## Ba1 Fe2 Se3 in Pnma
rVV10 results
remark: in its own antiferromagnetic order
magnetic moment: 0.00 Bohr magnetons per atom

## FeB-type lanthanum monosilicide
optB88-vdW results
magnetic moment: 0.00 Bohr magnetons per atom

## Al1 Nb1 Ni2 in Fm-3m
r2SCAN+D3 results
magnetic moment: 0.00 Bohr magnetons per atom

## Eu1 Li1 P1 Se4 in Ama2
B3LYP results
remark: in its own antiferromagnetic order
magnetic moment: 0.00 Bohr magnetons per atom

## cubic Laves phase TmPt₂
vdW-DF2 results
remark: 4f moments left out
magnetic moment: 0.00 Bohr magnetons per atom

## hexagonal yttrium manganite in P6₃cm
vdW-DF3-opt2 results
remark: in its own antiferromagnetic order
magnetic moment: 0.00 Bohr magnetons per atom
lab value: YMnO3 (hexagonal, P63cm): saturation moment per atom = 0.04 μB (in a saturating field, average per Mn over oxygen-deficient strained film on Al2O3 with coexisting ferromagnetic and antiferromagnetic regions, SQUID magnetometry)

## L21 Pd₂HfIn
GGA-PBEsol results
magnetic moment: 0.00 Bohr magnetons per atom

## iron oxychloride (FeOCl) in Pmmn
r2SCANh results
remark: in its own antiferromagnetic order
magnetic moment: 0.00 Bohr magnetons per atom

## alpha-VIr
r2SCANh results
remark: in its own antiferromagnetic order
magnetic moment: 0.00 Bohr magnetons per atom

## C15 ZrCr₂ in Fd-3m
vdW-DF-cx results
magnetic moment: 0.00 Bohr magnetons per atom

## Eu1 K2 Se5 Si1 in P2₁/c
revPBE+D3 results
remark: in its own antiferromagnetic order
magnetic moment: 0.00 Bohr magnetons per atom

## ytterbium arsenide (YbAs) in Fm-3m
GGA-PBEsol results
magnetic moment: 0.00 Bohr magnetons per atom

## Ge3 V5 in I4/mcm
r2SCANh results
remark: in its own antiferromagnetic order
magnetic moment: 0.00 Bohr magnetons per atom

## europium oxysulfate (Eu₂O₂(SO₄)) in C2/c
GGA-PBEsol results
magnetic moment: 1.33 Bohr magnetons per atom

## paramelaconite (Cu₄O₃)
revPBE results
remark: in its own antiferromagnetic order
magnetic moment: 0.00 Bohr magnetons per atom

## Ni2TiSn in Fm-3m
r2SCAN+D4 results
magnetic moment: 0.00 Bohr magnetons per atom

## NaYbS2 in R-3m
r2SCAN0 results
remark: in its own antiferromagnetic order
magnetic moment: 0.00 Bohr magnetons per atom
lab value: saturation moment per atom = 0.4 μB (in a saturating field, in the basal plane, high-field magnetization)

## cerium vanadate (CeVO₄) in I4₁/amd
r2SCAN+D4 results
remark: in its own antiferromagnetic order
magnetic moment: 0.00 Bohr magnetons per atom

## Cu1 Hg1 O6 Se2 in P2₁/c
GGA-PBE results
remark: it relaxed far from the starting structure; in its own antiferromagnetic order
magnetic moment: 0.00 Bohr magnetons per atom

## chalcopyrite AgFeSe₂
MS2 results
remark: in its own antiferromagnetic order
magnetic moment: 0.00 Bohr magnetons per atom

## L12 ThRh₃
r2SCAN+D4 results
magnetic moment: 0.00 Bohr magnetons per atom

## Dy-211 (BaDy₂CuO₅)
BLYP results
remark: in its own antiferromagnetic order; 4f moments left out
magnetic moment: 0.00 Bohr magnetons per atom

## chromium tetraphosphide (CrP₄) in C2/c
optB86b-vdW results
magnetic moment: 0.00 Bohr magnetons per atom

## ytterbium orthovanadate (YbVO₄) in I4₁/amd
r²SCAN results
magnetic moment: 0.00 Bohr magnetons per atom

## AuCu3-type TmPt₃
r²SCAN results
remark: 4f moments left out
magnetic moment: 0.00 Bohr magnetons per atom

## cubic Cs₂KMnF₆
revPBE results
magnetic moment: 0.40 Bohr magnetons per atom

## monoclinic copper(II) fluoride
DFT-LDA results
remark: in its own antiferromagnetic order
magnetic moment: 0.00 Bohr magnetons per atom

## chromium(III) fluoride (CrF₃) in R-3c
vdW-DF2 results
remark: in its own antiferromagnetic order
magnetic moment: 0.00 Bohr magnetons per atom

## cobalt(II) fluoride (CoF₂) in P4₂/mnm
r2SCAN+D3 results
remark: D3 may have made this false; in its own antiferromagnetic order
magnetic moment: 0.00 Bohr magnetons per atom

## Fe2 Ga1 Mn1 in Fm-3m
rev-vdW-DF2 results
remark: in its own antiferromagnetic order
magnetic moment: 0.00 Bohr magnetons per atom

## Ge3 La5 in P6₃/mcm
HSEsol results
magnetic moment: 0.18 Bohr magnetons per atom

## A15 niobium-germanium
optB86b-vdW results
magnetic moment: 0.00 Bohr magnetons per atom